DFT results

1. Zr₂Pt₃Si₄ (space group Cmce), (110) slab, 5.1 Å film: r2SCAN+SOC density of states within about 0.2 eV of the Fermi level 0.384 states/eV per atom
2. In₆N₂P₃As (space group P3m1), Se substitutional on P (Se_P) (site 1 of 3), 1 in 9: HSE06 calculated gap between filled and empty levels 0.000 eV
3. PtNi₈ (space group I4/mmm), (100) slab, 3.7 Å film: HSE06 (remark: doubtful: it includes the strain energy of another functional's geometry) surface energy 1.49 J/m2
4. tetragonal AIS, Zn substitutional on In (Zn_In), 1 in 8: r2SCAN+rVV10 substitution energy 0.74 eV
5. ordered Cd₀.₂₅Zn₀.₇₅S (space group Cm), (010) slab, 7.7 Å film: r²SCAN surface energy 0.44 J/m2
6. NiFe (space group I41/amd): r²SCAN net moment 1.85 μB/atom; vs experiment: Fe0.5Ni0.5 (alloy, Fm-3m): saturation moment per atom 1.69 μB (experimental value quoted from Swartzendruber et al.)
7. orthorhombic TiNiSi, neutral antisite Si on the Ni sublattice (Si_Ni), 24-atom cell, from the pure elements: GGA-PBEsol defect formation energy 1.12 eV
8. strontium trisulfide (SrS₃) (space group Aea2), (100) slab, 10.1 Å film: GGA-PBEsol calculated band gap 0.95 eV